How well do first-principles methods describe KLiYF5 (P21/c)?

Volume: calculated: r2SCAN 13.54 Å³/atom | lab: 13.68 Å³/atom (diffraction)